Computed values

RbMgPuTe3 in P21/m by r²SCAN+rVV10 → E_f -1.3 eV per atom
Zr2Ag3Au2 in Cmmm by DFT-r2SCAN → E_f -0.2 eV per atom
C₅H₁₁NO₂ in Pnma, no. 62 by r²SCAN+rVV10 → E_f -0.3 eV per atom
Ba₃MgRe₂N₆ in P3̄m1, no. 164 by DFT-r2SCAN → E_f -0.9 eV per atom
Ni₅Sb in Cmme, no. 67 by DFT-r2SCAN → E_f 0.0 eV per atom
Y₃RuIn in Fmmm, no. 69 by DFT-r2SCAN → E_f -0.4 eV per atom
La₁₂ScSn₃ in P4/mmm, no. 123 by DFT-r2SCAN → E_f -0.4 eV per atom
AgMgIrCl₆ in P3̄1c, no. 163 by DFT-r2SCAN → E_f -1.2 eV per atom
CuAu in Imma by DFT-r2SCAN → E_f -0.1 eV per atom [lab value: CuAu (phase not stated): formation enthalpy -4.46 kcal/mol (298.15 K)]
SrPb2(BO3)2 in P-3 by r²SCAN+rVV10 → E_f -2.3 eV per atom
WMo₃Fe₈ in R3m, no. 160 by DFT-r2SCAN → E_f 0.1 eV per atom
tin monophosphide in P4/mmm, no. 123 by DFT-r2SCAN → E_f 0.0 eV per atom
SrSn₂Br₆·5H₂O in C2/c, no. 15 by r²SCAN+rVV10 → E_f -1.2 eV per atom
La₄Ru₂Au in Cc, no. 9 by DFT-r2SCAN → E_f -0.4 eV per atom
In₃UI₂Cl₆ in C2/m, no. 12 by r²SCAN+U → E_f -1.3 eV per atom
SrSnWO₆ in P3̄1c, no. 163 by DFT-r2SCAN → E_f -2.4 eV per atom
MgCoSn₂ in Cmcm, no. 63 by DFT-r2SCAN → E_f 0.0 eV per atom
Ca₅Ag₂Sn in I4/mcm, no. 140 by DFT-r2SCAN → E_f -0.4 eV per atom
SrPtZn₂ in Pnma, no. 62 by DFT-r2SCAN → E_f -0.6 eV per atom
BiRh₂O₅ in Pnma, no. 62 by DFT-r2SCAN → E_f -1.1 eV per atom
Ti7Mn2 in C2/m by DFT-r2SCAN → E_f 0.0 eV per atom
Fe2IrPt in P4/mmm by DFT-r2SCAN → E_f -0.3 eV per atom
Mg₁₄NiCoO₁₆ in P4/mmm, no. 123 by r²SCAN+U → E_f -2.8 eV per atom
ZrIn2 in Pnma by DFT-r2SCAN → E_f -0.4 eV per atom [lab value: ZrIn2 (I41/amd): formation enthalpy -114.6 kJ/mol (298 K, drop solution calorimetry in liquid aluminium)]
ZrMn₆Ge₆ in Immm, no. 71 by DFT-r2SCAN → E_f -0.3 eV per atom
Ba₂LaInO₅ in Cmc2₁, no. 36 by DFT-r2SCAN → E_f -2.8 eV per atom
tetragonal double perovskite Sr₂CaWO₆ by DFT-r2SCAN → E_f -3.0 eV per atom
Sr2V(PO4)3 in C2/c by DFT-r2SCAN → E_f -2.7 eV per atom
C₉H₁₅N₅O₃ in P1̄, no. 2 by r²SCAN+rVV10 → E_f -0.3 eV per atom
GdNiBC in P4/nmm, no. 129 by DFT-r2SCAN → E_f -0.5 eV per atom
Sc₃Pt₂ in R3̄, no. 148 by DFT-r2SCAN → E_f -1.1 eV per atom
Sc₃OsZn₂ in Cmmm, no. 65 by DFT-r2SCAN → E_f -0.5 eV per atom